First-principles data

B2 NiZn / optB86b-vdW / density of states within about 0.2 eV of the Fermi level 0.588 states/eV per atom / mean Fermi velocity 4.821 10⁵ m/s
beta-Y$_2$Si$_2$O$_7$, biaxially strained by -0.75% in the (100) plane / PET-OMat-S (machine-learned potential) / volume 13.2 Å³ per atom; vs experiment: unstrained Y2Si2O7 (C2/m): volume = 12.92 Å³/atom (280 K, diffraction)
B2 AuCd (Pm-3m), +2.4% biaxial strain in the (001) plane / PBEsol (remark: doubtful: the k-mesh, or the interpolation on it, may be too coarse) / density 13.98 g/cm³ / mean distance to the nearest neighbour 2.882 Å / shortest distance from Cd to its first shell of neighbours 2.882 Å / longest distance from Cd to its first shell of neighbours 2.882 Å / strain normal to the (001) plane -4.244 %; vs experiment: unstrained AuCd (trigonal, P31m): density = 14.02 g/cm³ (298 K, X-ray density, X-ray diffraction)
ordered SnS$_{1.5}$Se$_{0.5}$, 2D form, +1.5% uniaxial strain along the shortest lattice vector / r2SCAN / ionization energy 6.65 eV
ZnAl (Pm$\bar{3}$m, cubic) / r2SCAN / calculated band gap 0.00 eV
SnSi2Ge3 (Imm2), -2% uniaxial strain along [010] / GFN1-xTB (tight binding) / lowest optical phonon at the zone centre (negative if imaginary) 49.78 cm⁻¹
GeTiO$_4$ (Cmmm, orthorhombic), lattice parameters set to GeSiO$_4$ values / GW (G0W0@PBE) / calculated band gap 3.39 eV
W$_2$MoC$_2$Si (Amm2, orthorhombic) / vdW-DF-cx (remark: doubtful: it includes the strain energy of another functional's geometry) / formation energy -0.06 eV per atom
WNbSi4 (Cmmm) / PET-OMAD-S (machine-learned potential) / formation energy -0.50 eV per atom
MoW2Se9 (Cmmm) / PBE / density of states within about 0.4 eV of the Fermi level 0.814 states/eV per atom
Au$_4$PbGeP$_4$ (Amm2, orthorhombic), biaxially strained by +0.75% in the (010) plane / PBE / calculated band gap 0.00 eV
TiNb$_2$TaC$_4$ (P2/m, monoclinic) / r2SCAN / shortest distance from Nb to its first shell of neighbours 2.231 Å / longest distance from Nb to its first shell of neighbours 2.244 Å
SiSn (Pm-3m) / TPSS (remark: doubtful) / density of states within about 0.2 eV of the Fermi level 0.526 states/eV per atom
AuCuBr2 (P-4m2) / HSE03 / calculated band gap 1.20 eV
Ga4AsSb3 (R3m) / PBEsol / volume 27.1 Å³ per atom
TiHfCSi (R3m, rhombohedral) / PBEsol / formation energy -0.76 eV per atom